Calculated properties

formula  space group  system  theory  remark  maximum zone-center phonon frequency (no LO-TO splitting) [cm^-1]  measured
CdZn4Se4Te  Imm2  at 2 GPa  Stillinger-Weber (force field)  without LO-TO splitting  338  -
BaSr2CaPd  P4/mmm  -  AM05  without LO-TO splitting  172  -
Ga3Al2AsSb4  R3m  -1.6% uniaxial strain along [0001]  DFT-PBEsol  without LO-TO splitting  332  -
Mn3Pb  P63/mmc  -  DFT-r2SCAN  doubtful; without LO-TO splitting  208  -
Li3YSc2S3Te3  P31m  -  DFT-HSE06  without LO-TO splitting  384  -
Sc4HfTiIr6  C2/m  (100)-plane biaxial strain: -1%  DFT-PBEsol  without LO-TO splitting  301  -
Ar  Pm-3n  -  DFT (LDA)  without LO-TO splitting  141  -
OsSi2  Fm-3m  -  DFT-HSE06  without LO-TO splitting  277  -
VZrPtS6  P3m1  lattice fixed to that of HfZrPtS6  rVV10  without LO-TO splitting  329  -
Ag2TiSeTe2  Cmc21  on the lattice of Ag2SnSeTe2  DFT-PBEsol  without LO-TO splitting  282  -
AsNS2F6  C2/m  at 0.5 GPa  PET-OMat-S+D3(BJ) (machine-learned potential)  without LO-TO splitting  1509  -
NO2  Im-3  at 4 GPa  DFT (LDA)  without LO-TO splitting  1828  NO2 (Im-3) at ambient pressure: highest zone-centre phonon 1724 cm⁻¹ (Raman)
TiTaNbIr  F-43m  -1.5% (001) biaxial strain, out-of-plane dimension fixed  DFT-HSE06  without LO-TO splitting  273  -
Nb3V2Cr  Cmmm  -  DFT-PBEsol  without LO-TO splitting  264  -
ZrNi2P2  I4/mmm  +0.5% biaxial strain in the (100) plane  DFT-HSE06  without LO-TO splitting  479  -
orthorhombic MgSiN2  -  +1.6% (001) biaxial strain, out-of-plane dimension fixed  DFT-PBEsol  without LO-TO splitting  925  unstrained MgSiN2 (wurtzite-derived orthorhombic, Pna21): highest zone-centre phonon 1026 cm⁻¹ (powder, Raman)
LaBiAl2O6  R3  (0001)-plane biaxial strain: +3%  DFT-PBEsol  without LO-TO splitting  680  -
Ti2Te  P63/mmc  -  DFT-HSE06  without LO-TO splitting  337  -
KLi2P  R-3m  -  PET-OMAD-S+D3(BJ) (machine-learned potential)  without LO-TO splitting  471  -
Ti4TaCo3  P4/mmm  -0.8% strain applied along the [110] axis  PET-OMat-S (machine-learned potential)  without LO-TO splitting  303  -
V2MoRu  P4/mmm  -  DFT-PBEsol  without LO-TO splitting  300  -
Ti4ZnInP2  P-6m2  -  MACE-MPA-0 (machine-learned potential)  without LO-TO splitting  397  -
La10MgCd  I4/mmm  -  DFT-r2SCAN  without LO-TO splitting  194  -
CsGeAs  P3m1  -  PET-OMat-S (machine-learned potential)  without LO-TO splitting  211  -
Ga2NSb  Pmc21  -1.2% strain applied along the [100] axis  DFT-PBEsol  without LO-TO splitting  553  -
PSI  C2/m  -  r2SCAN+D3(BJ)  without LO-TO splitting  487  -
Tl3VO4  Imm2  -0.75% strain applied along the [100] axis  DFT-r2SCAN  without LO-TO splitting  834  -
PtCu3Al4  P4/mmm  -  DFT-r2SCAN  without LO-TO splitting  377  -
FeNiP  P-62m  -  SevenNet-0 (machine-learned potential)  without LO-TO splitting  397  -
Zr3RhNi2  P4/mmm  -  HSE12s  doubtful: this method may have relaxed the cell to another structure than the given one; without LO-TO splitting  202  -
Rb2Zn2OSe2  C2/m  +2% strain applied along the [100] axis  DFT-r2SCAN  without LO-TO splitting  625  -
WS  I41md  -  DFT-HSE06  without LO-TO splitting  420  -